Simulation summary

## GaBi3 (Pm-3m)
DFT (PBEsol) results
average volume per atom: 28 Å^3/atom

## ZrTiC2 (R-3m)
r2SCAN meta-GGA results
average volume per atom: 12 Å^3/atom

## Cu1 In1 Sn1 (F-43m, cubic)
DFT (PBEsol) results
average volume per atom: 21 Å^3/atom

## Li2 O4 Pb1 Rb2 (C2/m, monoclinic)
DFT (PBEsol) results
average volume per atom: 14 Å^3/atom

## Ag1 As1 Pb1 S3 (P21/c, monoclinic)
PET-MAD-S 1.6 (machine-learned potential) results
average volume per atom: 24 Å^3/atom
experimental value: volume 22.90 Å³/atom (diffraction)

## LuBiO3 (Pnma)
r2SCAN meta-GGA results
average volume per atom: 14 Å^3/atom

## B2 Fe4 Nb1 (Cmmm, orthorhombic)
DFT (PBEsol) results
average volume per atom: 10 Å^3/atom

## MoPt2-type WPt2
SevenNet-l3i5 (machine-learned potential) results
average volume per atom: 16 Å^3/atom

## Hf2Au2In (P42/mnm)
r2SCAN meta-GGA results
average volume per atom: 20 Å^3/atom

## Ba1 Hf1 O6 Sr1 Zr1 (F-43m, cubic)
PET-OMat-S (machine-learned potential) results
average volume per atom: 15 Å^3/atom

## Ge1 O4 Rh1 (Cmmm, orthorhombic)
r2SCAN meta-GGA results
average volume per atom: 10 Å^3/atom

## Sc4HfNi5 (P4/mmm)
MACE-MPA-0 (machine-learned potential) results
average volume per atom: 16 Å^3/atom

## P4 Rh4 S3 Se1 (R3, rhombohedral)
HSE06 hybrid DFT results
average volume per atom: 15 Å^3/atom

## Al5 As1 Se4 (Immm, orthorhombic)
optB88-vdW results
average volume per atom: 20 Å^3/atom

## WCo2Ni (I4/mmm)
DFT (PBEsol) results
average volume per atom: 11 Å^3/atom

## InRhCu10 (Cm)
r2SCAN meta-GGA results
average volume per atom: 13 Å^3/atom

## LaAgO (P4/nmm)
SevenNet-l3i5 (machine-learned potential) results
average volume per atom: 23 Å^3/atom

## Au4 Cd4 In3 Sn1 (P-43m, cubic)
MS-PBEl results
average volume per atom: 23 Å^3/atom

## Al1 Ga1 N2 V12 (R-3, rhombohedral)
r2SCAN meta-GGA results
average volume per atom: 13 Å^3/atom

## SrAgBiSe3 (P21/m)
r²SCAN+D3(BJ) results
average volume per atom: 27 Å^3/atom

## TaNb2Co9 (R-3m)
r2SCAN meta-GGA results
average volume per atom: 12 Å^3/atom

## Cs1 Nb1 Te4 Tl2 (I-42m, tetragonal)
DFT (PBEsol) results
average volume per atom: 38 Å^3/atom

## CaRh2Al2 (P4/mbm)
BEEF-vdW results
average volume per atom: 17 Å^3/atom

## AgHS (Ama2)
PET-MAD-S 1.6 (machine-learned potential) results
average volume per atom: 18 Å^3/atom

## Fe4Si3Ge (Im-3m)
MACE-MPA-0 (machine-learned potential) results
average volume per atom: 11 Å^3/atom

## Hf1 Mo4 O16 Zr1 (Pm, monoclinic)
DFT (PBEsol) results
average volume per atom: 18 Å^3/atom

## Bi2 I1 O4 Sc1 (P4/mmm, tetragonal)
r2SCAN meta-GGA results
average volume per atom: 18 Å^3/atom

## O8 Pd1 Pt3 Rh4 (R-3m, rhombohedral)
MACE-MPA-0 (machine-learned potential) results
average volume per atom: 12 Å^3/atom

## Cl6 K1 Mg1 Sb1 (P312, trigonal)
HSE06 hybrid DFT results
average volume per atom: 30 Å^3/atom

## Cr1 Ni5 (Amm2, orthorhombic)
MACE-MPA-0 (machine-learned potential) results
average volume per atom: 11 Å^3/atom

## C1 V3 (Cmcm, orthorhombic)
r2SCAN meta-GGA results
average volume per atom: 11 Å^3/atom

## Ag1 F5 Mg1 Zn1 (Cmc21, orthorhombic)
r2SCAN meta-GGA results
average volume per atom: 13 Å^3/atom